First-principles data

Sr2FeH6 [Fm-3m], neutral Fe vacancy, 36-atom cell, from the pure elements | DFT-PBE | formation energy: 4.35 eV
Al3As2InSb2 [C2, No. 5] | DFT (r2SCAN) | computed widest gap near the Fermi level: 1.510 eV | computed gap between filled and empty levels: 1.510 eV
MoSi6W2 [C2/m, No. 12], (100) slab, 15.6 Å slab | PET-OMat-S (machine-learned potential) | surface energy: 2.21 J/m2
SSeSn, freestanding sheet | DFT-PBEsol | lattice constant a: 3.722 Å | lattice constant b: 6.433 Å | mean distance to the nearest neighbour: 2.617 Å | height between the outermost atoms: 3.236 Å | mean distance from Sn to its 6 nearest neighbours: 2.637 Å
Ru2GeSi [P4/mmm], (110) surface, 6.3 Å film | DFT (r2SCAN) (remark: doubtful: it includes the strain energy of another functional's geometry) | surface energy: 1.51 J/m2
Hf2Si3C5 [P3m1], Y substituting for Hf (site 1 of 2), 1 in 8 | DFT (r2SCAN) | net spin moment of the cell: 1.001 μB | largest spin moment on one atom: 0.134 μB
AgCs2CuO2 [C2/m, No. 12] | DFT-PBE | volume: 29.4 Å³/atom
Al2Sc3InN6 [P3m1], Hg replacing Sc (site 2 of 3), 1-in-9 replacement | DFT-PBE | computed widest gap near the Fermi level: 1.615 eV | computed gap between filled and empty levels: 0.000 eV
VO2, (100) film, about 11 Å thick, with S for the outermost O | DFT-PBE | work function: 5.80 eV
AuCuSn2 [P-3m1, No. 164], (11-20) slab, 8.6 Å slab | DFT-PBEsol | density of states within about 0.2 eV of the Fermi level: 0.473 states/eV per atom
MnFeNi [I4mm], (110) surface, 5.2 Å film | r²SCAN+rVV10 (remark: doubtful: it includes the strain energy of another functional's geometry) | surface energy: 1.57 J/m2
Cd2HgSeTe2 [P3m1, No. 156], (11-20) slab, 6.7 Å slab | DFT (LDA) | electron affinity: 4.31 eV
niggliite (PtSn), Ni substituting for Pt (Ni_Pt), 1 of 16 replaced | DFT-PBEsol | lattice constant a: 4.115 Å | lattice constant c: 5.417 Å | mean distance from the doped site to its 8 nearest neighbours: 2.664 Å | change in volume per atom: -0.894 %
HfSi8Ti4V2Zr [Cmmm, No. 65] | AM05 | density of states within about 0.4 eV of the Fermi level: 0.611 states/eV per atom
GaLi2PTe, film with its surfaces parallel to the (110) planes, film thickness ~10 Å, plane indexed on the ordered lattice, Na replacing the outermost Li atoms | DFT-PBEsol | mean distance to the nearest neighbour: 2.524 Å | height between the outermost atoms: 9.627 Å | distance from a replaced site to the nearest atom of the rest of the film: 2.598 Å
α-quartz GeO2 [P3_121, No. 152] | r²SCAN+rVV10 | computed band gap: 3.64 eV; vs experiment: band gap = 6.6 eV (hexagonal, quartz type)
Na2Li2TaNb3O12 [R3] | DFT (LDA) (remark: doubtful: it includes the strain energy of another functional's geometry) | energy of mixing from NaLiTa2O6 and NaLiNb2O6 in the R3 structure: 0.635 meV/atom
Al3Pt2 [P-3m1, No. 164], Pd substituting for Pt (Pd_Pt), 1 of 12 replaced | DFT-PBEsol | substitution energy: 0.51 eV
Co2Ta [R-3m, No. 166], neutral Ta vacancy defect (Vac_Ta), biaxially strained by +1% in the (111) plane, cell of 24 atoms | DFT-PBEsol | mean outward shift of the defect site's first shell of neighbours: -0.041 Å | largest shift of a host atom: 0.297 Å
AlB3N4 [Pm, No. 6], neutral N vacancy defect (Vac_N) (site 1 of 4), periodic cell with 32 atoms | vdW-DF-C09 | computed widest gap near the Fermi level: 1.936 eV | computed gap between filled and empty levels: 0.238 eV
Al2GaInN4 [Cm, No. 8], (010) slab, 8.1 Å slab | r²SCAN+D4 (remark: doubtful: it includes the strain energy of another functional's geometry) | surface energy: 2.04 J/m2
HLuS [P4/nmm, No. 129], neutral S vacancy defect (Vac_S), periodic cell with 24 atoms | r²SCAN+D3(BJ) (remark: doubtful) | net spin moment of the cell: 0.148 μB | largest spin moment on one atom: 0.004 μB
AgCaP [P-62m, No. 189], Zn substituting for Ag (Zn_Ag), 1 of 9 replaced | DFT-PBEsol | computed gap between filled and empty levels: 0.000 eV
PtPdSi2 [P21/m] | PET-OMat-S (machine-learned potential) | volume: 15.2 Å³/atom
B4CdH16Mg [Cmm2, No. 35] | DFT (r2SCAN) | mean distance from Cd to its 12 nearest neighbours: 2.334 Å
CoNiSi2 [Pmn21], (100) surface, 6.3 Å film | MACE-MPA-0 (machine-learned potential) | surface energy: 2.04 J/m2
GdLiSe2 [R-3m, No. 166], (11-20) slab, 4.1 Å slab | DFT-PBEsol | ionization energy: 5.43 eV
C2NNbZr2 [P-3m1, No. 164] | DFT (r2SCAN) | density of states within about 0.4 eV of the Fermi level: 0.248 states/eV per atom
Cs2F6Si [Fm-3m, No. 225], (110) slab, 9.4 Å slab | HSE06@PBE | ionization energy: 9.57 eV
ordered GaTe0.25Se0.75 [P3m1, No. 156], neutral Se-on-Te antisite defect (Se_Te), periodic cell with 32 atoms | PBE+D3(BJ) | mean outward shift of the defect site's first shell of neighbours: -0.053 Å | largest shift of a host atom: 0.053 Å
hcp Ti, (0001) slab, 4.6 Å slab | DFT (LDA) | computed band gap: 0.00 eV; vs experiment: bulk Ti (P63/mmc): band gap = 0 eV (a metal, no gap)
α-Sr2VO4 [I4/mmm], (001) surface, 19.1 Å film | DFT-PBE | work function: 1.89 eV